Crystal; Space group; Case; experiment; Theory; Remark; Result
In4AuSb5; Imm2; -; -; r2SCAN+D3(BJ); -; average DOS within approximately ±0.4 eV of the Fermi level 0.409 states/eV per atom
Mg2PbSe4; I-42m; -; -; PBEsol; -; θ_D from elastic constants 161.7 K
TiAu2Cu; P4/mmm; -; -; PBEsol; -; minimum optical phonon frequency ω_min at the Γ point (imaginary modes negative) 83.16 1/cm
Pt3S4Te2; C2/m; -; -; rev-vdW-DF2; -; calculated E_gap 0.00 eV
CdIr2Sn2; P-3m1; (0001) in-plane biaxial strain of +2%; -; SCAN; -; calculated E_gap 0.00 eV
Ti6Hf2NbIn3; Cmmm; -; -; optB88-vdW; -; average DOS within approximately ±0.4 eV of the Fermi level 1.276 states/eV per atom
Y2ScRh3Ni3In3; Imm2; (010) in-plane biaxial strain of +0.5%; -; rev-vdW-DF2; -; average DOS within approximately ±0.4 eV of the Fermi level 0.667 states/eV per atom
CrAl4; Im-3m; -; -; LDA; -; cell volume per atom 17.6 Å^3/atom
BaLi2AlS4; I222; -; -; PBEsol; -; "average DOS within approximately ±0.2 eV of the Fermi level 0.971 states/eV per atom; G_VRH 12.12 GPa; Young's modulus (Voigt–Reuss–Hill average) 33.18 GPa; VRH Poisson's ratio 0.369; polycrystalline longitudinal sound velocity 4.449 km s⁻¹; transverse sound velocity v_t of the polycrystalline aggregate 2.028 km s⁻¹"
TiVMo2O6; R3; -; -; PBEsol; doubtful: it relaxed to a cell whose proportions differ from the given one's by over 8%; "average DOS within approximately ±0.2 eV of the Fermi level 0.516 states/eV per atom; near-E_F spin polarization -41.43 %; c11 228.8 GPa; c12 231.7 GPa; c13 218.1 GPa; c33 432.4 GPa"
AlSiCN; P3m1; (11-20) in-plane biaxial strain of +3%, no out-of-plane cell relaxation; -; HSE12s; -; calculated E_gap 4.14 eV
NbReMo2Se8; Pmm2; (010) in-plane biaxial strain of -1.5%; -; rVV10; -; minimum optical phonon frequency ω_min at the Γ point (imaginary modes negative) 26.01 1/cm
ZrNbMoN3; P6322; -; -; r2SCAN; -; "phonon contribution to the basal-plane electrical resistivity at 300 K 69.74 μΩ cm; phonon-limited electrical resistivity ρ_c at 300 K 74.20 μΩ cm; electron-phonon interaction constant lambda 0.740; electronic mean free path ℓ at 300 K 3.946 nm"
wurtzite BP; P63mc; uniaxial [0001] strain of -0.8%; BP (F-43m): smallest direct gap = 4.25 eV (film, photo- and electroreflectance); PBEsol; -; calculated lowest direct bandgap 2.639 eV
AgGaSSe; C2/m; -; -; rVV10; -; E_form -0.20 eV per atom
ordered LaRuGe0.5Si0.5; P4mm; under 4 GPa; -; MS-PBEl; -; average DOS within approximately ±0.2 eV of the Fermi level 0.742 states/eV per atom